{"compound": "HfO2: the (−111) surface of monoclinic HfO2 with 2 F and 2 H added, and 1 O removed, structure ead333", "method": "Our DFT code (PBEsol)", "E − E_start [eV]": -2.60}
{"compound": "AlSbO4 (aluminum antimonate)", "space_group": "I4_1md, no. 109", "method": "the study of doping limits (r2SCAN, against HSE06's band edges)", "E_F − E_V at the p-type doping limit [eV]": 1.29, "n-type dopability limit below the conduction-band minimum (CBM) [eV]": -0.05}
{"compound": "NiBi3", "space_group": "Pnma", "system": "(100) surface, no spin", "method": "r2SCAN+rVV10", "vacuum work function [eV]": 3.74}
{"compound": "AlInP2/Ga3InAs4 (cation first, ε = −1% in Ga3InAs4)", "method": "VASP (LAK)", "remark": "positive if it keeps its carrier in the second material", "VB offset [eV]": 0.700, "ΔE_c [eV]": 0.567}
{"compound": "LaBaS2", "space_group": "R-3m, no. 166", "method": "PBE", "mass per unit volume [g/cm^3]": 4.93, "energy relative to competing phases [meV atom⁻¹]": 33, "E_coh per atom [eV/atom]": 5.18, "DOS at E_F [per eV per atom]": 0.44}
{"compound": "GaP (dopant: Mg, doping density: 10^15.5/cm³, growth: 600 °C at anion share 0.7)", "method": "VASP (PBEsol)", "remark": "in holes, at the solubility limit", "log₁₀(doping limit/cm⁻³)": 18.01}
{"compound": "Pt6Tl4P", "space_group": "P-6m2", "method": "r2SCAN", "magnetic moment per atom [μ_B/atom]": 0.00}
{"compound": "LaAsS", "space_group": "Pnma, no. 62", "method": "r2SCAN", "E_form [eV/atom]": -1.90}
{"compound": "Cu2TiSn", "space_group": "P63/mmc", "method": "r2SCAN", "magnetic moment per atom [μ_B/atom]": 0.00}
{"compound": "ZrSiTe (zirconium silicon telluride)", "space_group": "I4/mmm, no. 139", "experiment": "ZrSiTe (P4/nmm): volume = 21.58 Å³/atom (diffraction)", "method": "r2SCAN", "average volume per atom [Å3/atom]": 23.7}
{"compound": "BiI3 (bismuth triiodide)", "space_group": "Cmcm, no. 63", "experiment": "BiI3 (R-3): electronic permittivity = 7.1 (in the basal plane)", "method": "r2SCAN", "high-frequency dielectric constant ε_∞ (r2SCAN)": 7.32}
{"compound": "F-Si(O)(O)-O-Si(NH)-CH3 surface dimer strained by +1%", "method": "VASP (PBE, half hole)", "O(1s) core-electron binding energy shift [eV]": -0.17, "Si(2p) core-electron binding energy shift at the right atom [eV]": 1.37}